Within r2SCAN, Pb3Ti2SnO9 (Pm, no. 6) is found to have a lattice constant a of 5.738 Å, a lattice constant b of 3.973 Å, a lattice constant c of 8.946 Å, a density of 8.302 g/cm³, a mean distance to the nearest neighbour of 2.034 Å and a β of the conventional cell of 106.0 °. Within PBEsol, Al8AsP3Sb4 (R3m, no. 160) (uniaxial strain ε = +2% along [11-20]) is found to have a lattice constant a of 8.253 Å, a lattice constant c of 20.25 Å, a density of 3.585 g/cm³, a mean distance to the nearest neighbour of 2.464 Å, a shortest distance from P to its first shell of neighbours of 2.381 Å and a longest distance from P to its first shell of neighbours of 2.501 Å. Li2HOI (Pnma, no. 62) was studied in PBEsol, where its lattice constant a equals 10.41 Å, its lattice constant b equals 5.556 Å, its lattice constant c equals 6.475 Å, its density equals 2.800 g/cm³ and its mean distance to the nearest neighbour equals 1.680 Å. In the lab, it shows a = 10.339, b = 5.567, c = 6.643 Å (diffraction, on the paper's own axes). 8H-SiC (P63mc) (-0.75% uniaxial strain along [11-20]) was studied in PBE, where its lattice constant a equals 3.093 Å, its lattice constant c equals 20.25 Å, its density equals 3.188 g/cm³, its mean distance to the nearest neighbour equals 1.889 Å, its shortest distance from Si to its first shell of neighbours equals 1.889 Å and its longest distance from Si to its first shell of neighbours equals 1.903 Å. As measured, unstrained SiC (6H, P63mc) has a density of 3.22 g/cm³ (ceramic, hot pressed, 92% 6H with minor other polytypes, minimal porosity). As measured, unstrained SiC (8H, P63mc) has a = 3.079, c = 20.147 Å. YInAlN3 (C2/m, no. 12) was studied in PBEsol, where its lattice constant a equals 14.08 Å, its lattice constant b equals 3.281 Å, its lattice constant c equals 6.430 Å, its density equals 6.288 g/cm³, its mean distance to the nearest neighbour equals 2.141 Å and its β of the conventional cell equals 104.2 °. MnZnO2 (Pmc21) (-2% biaxial strain in the (001) plane) was studied in PBE, where its lattice constant a equals 3.270 Å, its lattice constant b equals 5.673 Å, its lattice constant c equals 5.510 Å, its density equals 4.949 g/cm³, its mean distance to the nearest neighbour equals 2.012 Å and its shortest distance from O to its first shell of neighbours equals 1.999 Å. Co2PdNi3 (P3m1, no. 156) was studied in PBEsol, where its lattice constant a equals 2.525 Å, its lattice constant c equals 12.20 Å, its density equals 9.868 g/cm³, its mean distance to the nearest neighbour equals 2.444 Å, its shortest distance from Pd to its first shell of neighbours equals 2.525 Å and its longest distance from Pd to its first shell of neighbours equals 2.636 Å. Y5Si3C (P63/mcm, no. 193) (uniaxial strain ε = +2.4% along [1-100]) was studied in PBE, where its lattice constant a equals 8.601 Å, its lattice constant c equals 6.381 Å, its density equals 4.464 g/cm³, its mean distance to the nearest neighbour equals 2.768 Å, its shortest distance from Si to its first shell of neighbours equals 2.983 Å and its longest distance from Si to its first shell of neighbours equals 3.187 Å. Within PBEsol, RuNiSi4 (R-3m, no. 166) (3 GPa) is found to have a lattice constant a of 3.841 Å, a lattice constant c of 19.34 Å, a density of 5.487 g/cm³, a mean distance to the nearest neighbour of 2.341 Å, a shortest distance from Ru to its first shell of neighbours of 2.397 Å and a longest distance from Ru to its first shell of neighbours of 2.438 Å. Within PBE+U, HgMn4V3O12 (R-3, no. 148) is found to have a lattice constant a of 10.84 Å and a lattice constant c of 6.397 Å. cubic Ba2BiTaO6 (Fm-3m, no. 225) (uniaxial strain ε = +1% along [111]) was studied in PBEsol, where its lattice constant a equals 8.576 Å, its density equals 8.009 g/cm³, its mean distance to the nearest neighbour equals 2.220 Å, its shortest distance from O to its first shell of neighbours equals 1.982 Å, its longest distance from O to its first shell of neighbours equals 1.982 Å and its mean transverse strain equals -0.396 %. Within PBE, V3Mn20C6 (Fm-3m, no. 225) is found to have a lattice constant a of 10.41 Å.